DFT results

| compound | symmetry | case | measured | method | volume [Å³ per atom] |
|---|---|---|---|---|---|
| indium aluminum phosphide In₅AlP₆ | Pm, #6 | +0.5% biaxial strain in the (001) plane | - | SevenNet-0 (machine-learned potential) | 25.6 |
| Zr₂Ge₂TeO | P4mm, #99 | at 7.5 GPa | - | DFT-PBE | 17.7 |
| Pd₂Pt₂GeSi₃ | Pm, #6 | - | - | DFT-PBE | 15.6 |
| BaSn₂ intermetallic | P-3m1, #164 | - | volume 34.65 Å³/atom (293 K, diffraction) | PET-OMat-S (machine-learned potential) | 36.7 |